Calculated properties

We ran PBEsol on Ba2ZrSnO6 (space group P4/mmm) and found that its bulk modulus is 158 GPa.

We ran PET-OMat-S (machine-learned potential) on Al4Te3 (space group #166) and found that its bulk modulus is 44 GPa.

In the lab, Cd3Mg (P63/mmc) shows a bulk modulus of 40.1 GPa (Voigt average from measured stiffnesses). We ran PBEsol on Cd3Mg (space group #221) and found that its bulk modulus is 57 GPa.

We ran SevenNet-0 (machine-learned potential) on CoMn2O3 (space group #164) and found that its bulk modulus is 123 GPa.

When NaSnP (space group P63mc) is calculated with r2SCAN, the bulk modulus is 34 GPa.

We ran MACE-MPA-0 (machine-learned potential) on CsLaO2 (space group #99) (remark: doubtful: it relaxed to a cell whose proportions differ from the given one's by over 8%) and found that its bulk modulus is 28 GPa.

We ran PET-MAD-S 1.6 (machine-learned potential) on AsIn4P3 (space group #215) and found that its bulk modulus is 62 GPa.

We ran PET-OMAD-S (machine-learned potential) on C5PbSi4 (space group #156) and found that its bulk modulus is 182 GPa.

We ran r2SCAN+rVV10 on B2 AlRh and found that its bulk modulus is 220 GPa.

When Rb2Cs2PI (space group R-3m) is calculated with PBE, the bulk modulus is 7 GPa.

When IrNi3Si4 (space group #6) is calculated with MACE-MPA-0 (machine-learned potential), the bulk modulus is 169 GPa.

We ran PET-MAD-S 1.6 (machine-learned potential) on Li2O6SiW (space group #83) and found that its bulk modulus is 181 GPa.

When ThN (Fm-3m) is measured, the bulk modulus is 175 GPa (high-pressure X-ray diffraction). When rock-salt ThN (space group Fm-3m) is calculated with MACE-MPA-0 (machine-learned potential), the bulk modulus is 170 GPa.

We ran PET-OMAD-S+D3(BJ) (machine-learned potential) on TiSnS3Se (space group P3m1) and found that its bulk modulus is 50 GPa.

When ErNb (space group P-6m2) is calculated with PET-OMat-S (machine-learned potential), the bulk modulus is 82 GPa.

We ran PBEsol+D3(BJ) on BiFTe (space group #186) and found that its bulk modulus is 43 GPa.

When Zn4SSeTe2 (space group P-42m) is calculated with PET-OMat-S+D3(BJ) (machine-learned potential), the bulk modulus is 56 GPa.

We ran PBEsol on La2Al3In (space group Pmm2) and found that its bulk modulus is 65 GPa.

We ran PET-OMat-S (machine-learned potential) on Hf2N7Zr5 (space group #12) and found that its bulk modulus is 240 GPa.

We ran PET-MAD-S 1.6 (machine-learned potential) on AlMo3Nb3Pt (space group #25) and found that its bulk modulus is 188 GPa.

We ran PBEsol on Al2GaN4Sc (space group #10) and found that its bulk modulus is 237 GPa.

In the lab, GeSe (Pnma) shows a bulk modulus of 37.9 GPa. We ran CHGNet 0.3.0 (machine-learned potential) on cubic GeSe and found that its bulk modulus is 44 GPa.

When InN2Sc (space group #156) (at p = 5 GPa) is calculated with PBEsol (remark: doubtful), the bulk modulus is 154 GPa.

When Cd2PbSeTe2 (space group #8) is calculated with SevenNet-0 (machine-learned potential) (remark: doubtful: the cell is unstable against strain in DFT), the bulk modulus is 30 GPa.